- Sn5S7Se3 (P3m1), P3m1 order with 30% unlike pairs: PBEsol0 calculated min. direct gap 2.490 eV
- H2SeO4 (P212121), +1% uniaxial strain along [010]: MACE-MPA-0+D3(BJ) (machine-learned potential) E(ε) − E(0) 0.141 meV atom⁻¹, stress along the uniaxial loading direction (positive for tension) 0.375 GPa
- CsCl-type RuAl, +0.8% axial strain in the [001] direction: GGA-PBEsol density of states N(E) averaged over approximately E$_F$ ± 0.2 eV 0.781 states/eV per atom, mean carrier speed at the Fermi energy 5.639 10⁵ m/s, E(ε) − E(0) 0.614 meV atom⁻¹, stress along the uniaxial loading direction (positive for tension) 1.929 GPa
- PdTaVS6, sheet: GGA-PBEsol (remark: doubtful: it includes the strain energy of another functional's geometry) ΔH$_f$ -0.67 eV per atom
- LiMnF$_3$ (#148), under biaxial strain of -1.5% in the (11-20) plane, other dimensions fixed: GGA-PBEsol highest spin moment of any atom 4.060 Bohr magnetons, E(ε) − E(0) 2.304 meV atom⁻¹, direction-averaged in-plane stress σ$_{ip}$ (positive for tension) -2.237 GPa
- KAgSnF6 (F-43m): r²SCAN ΔH$_f$ -2.51 eV per atom
- BiCoO$_2$S (#25), under 4.5 GPa: rev-vdW-DF2 calculated bandgap energy 0.00 eV
- VFe (Pm-3m): GGA-PBEsol incompressibility 229 GPa; vs observed: bulk modulus = 176 GPa (ultrasonic pulse-echo)
- HgMgSeTe (Pmm2): GGA-PBE mass density 5.597 g/cm^3, mean distance to the closest neighbouring atom 2.699 angstrom, lattice constant a 4.517 angstrom, lattice parameter b 4.522 angstrom, c lattice constant 6.267 angstrom, mean Mg-site bond distance (CN = 4) 2.711 angstrom
- InAlZnO4 (R3m), +1% biaxial strain in the (0001) plane: GGA-PBE volume 11.8 A^3/atom
- CuInO2 (R-3m), on the lattice of CuRhO2: r²SCAN conduction-band effective mass 0.52 mₑ
- Ga$_7$AlP$_3$As$_5$ (#6): GGA-PBE reciprocal of the direction-averaged inverse hole effective mass 0.147 mₑ
- LuGa$_2$AlO$_6$ (#146): GGA-PBE calculated bandgap energy 3.21 eV
- CdMnFe4O8 (F-43m): r²SCAN magnetic moment 1.07 μB per atom
- SrGa$_2$ZrO$_6$ (#155): GGA-PBEsol lattice constant a 5.427 angstrom, c lattice constant 13.03 angstrom, mass density 6.210 g/cm^3, mean distance to the closest neighbouring atom 2.012 angstrom
- PdNiGeSi (Pmn21), -3% biaxial strain in the (001) plane: GGA-PBEsol lattice constant a 3.317 angstrom, lattice parameter b 5.333 angstrom, c lattice constant 6.136 angstrom, mass density 8.133 g/cm^3, mean distance to the closest neighbouring atom 2.353 angstrom, shortest Ni–neighbor distance in the first coordination shell 2.387 angstrom